intermetallic PtAg (P-3m1) by PET-OMat-S (machine-learned potential) => formation energy from the elements 0.00 eV/atom
intermetallic ZrTi2Ga4 (I4/mmm) by DFT-PBEsol => electronic density of states near the Fermi level (within about 0.2 eV) 0.698 states/eV per atom
Sc5Al2N7 (scandium aluminum nitride) (R-3m), (0001) plane strained biaxially by +0.5% by DFT (r2SCAN) => length of lattice vector a 3.116 angstrom, c-axis lattice parameter 52.80 angstrom, crystal density 4.228 g/cm³, average nearest-neighbor distance ⟨dNN⟩ 2.181 angstrom, smallest first-neighbour distance of aluminum 2.122 angstrom, maximum first-shell bond length around aluminum 2.122 angstrom
intermetallic Pd2CuSn4 (R-3m), shear strain of +3.6% between the [0001] and [1-100] directions by DFT-PBEsol (remark: without LO-TO splitting) => highest-frequency Γ mode without LO–TO splitting 222 1/cm
BaScZn (P4/mmm) by PET-MAD-S 1.6 (machine-learned potential) => modulus of rigidity (Hill average) 17.00 GPa, E_VRH 43.37 GPa, single-crystal elastic constant C11 47.59 GPa, single-crystal elastic constant C12 19.84 GPa, single-crystal elastic constant C13 26.20 GPa, single-crystal elastic constant C33 52.71 GPa
Sc3AlC (scandium aluminum carbide) (Cmmm) by hybrid DFT (HSE06) => formation energy from the elements -0.64 eV/atom
α-V2O5, (100) plane strained biaxially by +3% by DFT-PBEsol (remark: without LO-TO splitting) => highest-frequency Γ mode without LO–TO splitting 1038 1/cm; vs lab value: unstrained V2O5 (Pmmn): highest zone-centre phonon = 992 cm⁻¹ (Raman spectroscopy)
intermetallic Ni2Au (I4/mmm) by PET-OMat-S (machine-learned potential) => average volume per atom 13.2 Å^3/atom
CsF3 (cesium fluoride) (R-3m) by DD-r²SCANH => calculated bandgap energy 6.48 eV
Sc2Se3 (R-3c) by DFT (r2SCAN) => average volume per atom 24.4 Å^3/atom
ZrTi7C2N2 (Imm2) by DFT-PBEsol => vL (polycrystal) 8.380 km s⁻¹, S-wave velocity of the polycrystalline material 4.813 km s⁻¹, θD from elastic constants 678.5 K
InB4PSbAs3 (P1) by DFT-PBEsol => bulk modulus K 111 GPa
Ba2ScRuO6 (barium scandium ruthenium oxide) (Fm-3m) by DFT (r2SCAN) (remark: not the ground state) => wavenumber of the lowest-lying optical phonon at the Brillouin zone centre (negative if imaginary) 121.4 1/cm
intermetallic NbCuAl (P4/nmm) by DFT-PBEsol => single-crystal elastic constant C33 239.8 GPa, single-crystal elastic constant C44 48.90 GPa, direction-averaged Drude plasma frequency 4.540 eV, basal-plane Drude plasma energy ħω_p 5.101 eV, free-carrier plasma energy in the c direction 3.127 eV, direction-averaged resistivity scaling figure of merit (ρ0λ) 11.35 10⁻¹⁶ Ω m²
SrLa2S2F4 (I4/mmm), (001) plane strained biaxially by -0.5% by PET-MAD-S 1.6 (machine-learned potential) => elastic strain energy 0.414 meV/atom, average in-plane stress (σxx + σyy)/2 (tensile > 0) -0.742 GPa
SrZrF6 (strontium zirconium fluoride) (Fm-3m) by DFT (r2SCAN) (remark: doubtful) => harmonic mean of the directional hole effective masses 6.112 m0
HfZrGe2 (R-3m) by PET-MAD-S 1.6 (machine-learned potential) => modulus of rigidity (Hill average) 51.22 GPa, E_VRH 134.0 GPa, single-crystal elastic constant C11 183.1 GPa, single-crystal elastic constant C12 63.97 GPa, single-crystal elastic constant C13 99.51 GPa, single-crystal elastic constant C33 153.2 GPa
Hf2RuTiO8 (hafnium ruthenium titanium oxide) (Cmmm) by MACE-MPA-0 (machine-learned potential) => formation energy from the elements -2.84 eV/atom
ordered Sn0.5Ge0.2Si0.3 (Imm2), (100) plane strained biaxially by -2.4% by DFT-PBEsol (remark: without LO-TO splitting) => highest-frequency Γ mode without LO–TO splitting 417 1/cm
CaCdZn2S4 (calcium cadmium zinc sulfide) (Amm2), under uniaxial strain of -1.5% in the [100] direction by DFT-PBEsol => average volume per atom 22.8 Å^3/atom
intermetallic CaMgIn (P4/nmm), at p = 4 GPa by LDA (VWN) => electronic density of states near the Fermi level (within about 0.2 eV) 0.428 states/eV per atom
NaAgCl2 (P-4m2) by DFT-PBEsol => ω_max(Γ) of the simulation cell 216.7 1/cm
Rb2ZnGeTe4 (I-42m) by PET-OMAD-S (machine-learned potential) => wavenumber of the lowest-lying optical phonon at the Brillouin zone centre (negative if imaginary) 42.54 1/cm
KTe (potassium telluride) (Pbam), (001) plane strained biaxially by -0.8% by r²SCAN+D3(BJ) => elastic strain energy 0.510 meV/atom, average in-plane stress (σxx + σyy)/2 (tensile > 0) -0.299 GPa
CuZnHgBS4 (I-4) by mBJ => harmonic mean of the directional hole effective masses 0.971 m0
Ti6SeO5 (P-62m), (10-10) plane strained biaxially by -2% by r²SCAN+rVV10 => elastic strain energy 12.82 meV/atom, average in-plane stress (σxx + σyy)/2 (tensile > 0) -9.883 GPa
MgCdZnS3 (magnesium cadmium zinc sulfide) (P3m1), (0001) plane strained biaxially by -2.4% by MS2 => calculated bandgap energy 2.09 eV
ZnSc2SnN4 (I-4) by hybrid DFT (HSE06) => average volume per atom 14.0 Å^3/atom
MgZnHgCl6 (magnesium zinc mercury chloride) (Cm) by HSE06+D3(BJ) (remark: doubtful) => harmonic mean of the directional hole effective masses 1.109 m0
ZrMo4VN6 (R3), on the lattice of ZrNb4VN6 by optB86b-vdW => electronic density of states near the Fermi level (within about 0.4 eV) 0.628 states/eV per atom
ordered Hf0.5Zr0.5TaSi (I4mm) by MS0 => electronic density of states near the Fermi level (within about 0.2 eV) 0.473 states/eV per atom
NaPS2 (C2/c), same cell size and shape as NaAsS2 by DFT-PBEsol => calculated Eg (direct) 0.975 eV